1. Ga4SnS7 in Pmn21, No. 31: DD-r2SCANH with spin-orbit coupling theoretical band gap 3.77 eV [experimental value: Ga4SnS7 (monoclinic, Pc): band gap 3.1 eV]
2. Ca2Fe7O11 in C2/m, No. 12: HSE06 theoretical band gap 1.05 eV
3. zinc-blende GaN: HSE06 theoretical band gap 3.00 eV [experimental value: band gap 3.3 eV (cubic)]
4. Co7O2(AsO6)(AsO4) in Imma, No. 74: r2SCAN+U theoretical band gap 2.03 eV
5. HfSnF6 in Fm-3m, No. 225: HSE06 theoretical band gap 5.76 eV
6. ordered Mg0.2Zn0.8S in I-4, No. 82: GW (G0W0@HSE06) theoretical band gap 4.31 eV
7. Cu2GaBS4 in I-4, No. 82: r2SCAN+rVV10 theoretical band gap 2.18 eV
8. Bi3Cu2Sb3O14 in R-3m, No. 166: r²SCAN theoretical band gap 0.00 eV
9. Ca2InOsO6 in P21/c: HSE06 theoretical band gap 2.36 eV
10. BaCa(CO3)2 in P21/m: HSE06 theoretical band gap 6.72 eV
11. In4Ge3O12 in P-1, No. 2: HSE06 theoretical band gap 2.71 eV
12. AgSnF6 in P-1, No. 2: HSE06 theoretical band gap 2.74 eV
13. Ca3Si2P4 in P21/c, No. 14: r²SCAN theoretical band gap 1.14 eV
14. Mg2BN2Cl in C2/c, No. 15: HSE06 theoretical band gap 4.75 eV
15. BaSrEuBiO6 in P-1, No. 2: r²SCAN theoretical band gap 0.50 eV
16. Ca3LaCr2Ti2O12 in P1, No. 1: HSE06 theoretical band gap 0.93 eV
17. SbSe2 in Cmc21, No. 36: HSE06 theoretical band gap 0.76 eV
18. beta-BaHf(PO4)2: G0W0 with spin-orbit coupling theoretical band gap 7.70 eV
19. ordered WTe0.5Se1.5 in P3m1, No. 156: HSE06 theoretical band gap 1.29 eV
20. Ba5La3Se8 in R-3m, No. 166: r²SCAN theoretical band gap 0.00 eV
21. LaRhTe in F-43m, No. 216: HSE06 theoretical band gap 1.25 eV
22. Cs2ZrBi2 in Ibam: r²SCAN theoretical band gap 0.46 eV
23. ordered ZnSiAs0.5P1.5 in C2, No. 5: G0W0 with spin-orbit coupling theoretical band gap 2.03 eV
24. NaYCl4 in P-1, No. 2: HSE06 theoretical band gap 5.82 eV
25. Zr5Pb3O in P63/mcm, No. 193: r²SCAN theoretical band gap 0.00 eV
26. defect chalcopyrite HgGa2S4 in I-4: HSE06 theoretical band gap 2.66 eV [experimental value: band gap 2.84 eV]
27. Ag2CdSnSe2S2 in C2: HSE06 theoretical band gap 1.00 eV
28. Li6Sn2O7 in P-1, No. 2: HSE06 theoretical band gap 4.63 eV
29. Sc3S in Cmcm, No. 63: r²SCAN theoretical band gap 0.00 eV
30. Cu2AlBO4 in I-4: HSE06 theoretical band gap 2.17 eV
31. ZrNbCu in P4/nmm: r²SCAN theoretical band gap 0.00 eV
32. InSiS3 in R-3, No. 148: GW (G0W0@r2SCAN) theoretical band gap 2.91 eV